| crystal | symmetry | case | experiment | method | remark | result |
|---|---|---|---|---|---|---|
| cobalt hafnium zirconium silicide Co₄HfZrSi₄ | C2/m | -3% uniaxial deformation along [100] | - | DFT-PBEsol | - | volume 13 Å³/atom |
| wurtzite zinc monoxide | P6₃mc | uniaxial ε_[1-100] = +1.6%, ε⊥ = 0 | - | Tersoff (force field) | - | lowest optical phonon at the zone centre (negative if imaginary) 132.6 cm⁻¹ |
| manganese bismuth telluride MnBi₂Te₄ | - | two-dimensional crystal | - | DFT (r2SCAN) | - | ionization potential 5.1 eV |
| TiSn₂SiO₈ | P3m1 | - | - | DFT-PBEsol | doubtful | hole mass (harmonic mean over directions) 3.106 m_e |
| CsGaOSe | Pmm2 | - | - | DFT-PBEsol | - | volume 25 Å³/atom |
| magnesium monoxide (MgO) | Fm-3m | - | highest zone-centre phonon = 401 cm⁻¹ (rocksalt, powder, IR absorption) | DFT (r2SCAN) | without LO-TO splitting | highest zone-center phonon 399 cm-1 |
| tin silicide Sn₃Si | P-4m2 | +0.8% uniaxial deformation along [110] | - | PBEsol+D3(BJ) | - | volume 30 Å³/atom |
| VSeTe | - | two-dimensional crystal, in-plane εxx = εyy = +1% | - | DFT-PBE | - | electron affinity 5.0 eV |
| Ni-In compound Ni₃In₂ | R-3m | - | - | PET-OMat-S (machine-learned potential) | - | volume 15 Å³/atom |
| cobaltous bromide (CoBr₂) | - | two-dimensional crystal | - | DFT-PBEsol | - | work function 5.6 eV |
| TaWN2 | P3m1 | +1% uniaxial strain along [0001] | - | DFT-PBE | - | density of states within about 0.2 eV of the Fermi level 0.804 states/eV per atom; mean Fermi velocity 2.591 10⁵ m/s; energy relative to the unstrained cell 1.278 meV/atom; uniaxial stress, positive in tension 2.952 GPa |
| L10 NiFe | P4/mmm | -0.75% uniaxial deformation along [001] | unstrained Fe0.5Ni0.5 (alloy, Fm-3m): saturation moment per atom = 1.65 μB (magnetisation) | DFT (r2SCAN) | - | magnetic moment 1.8 μB/atom |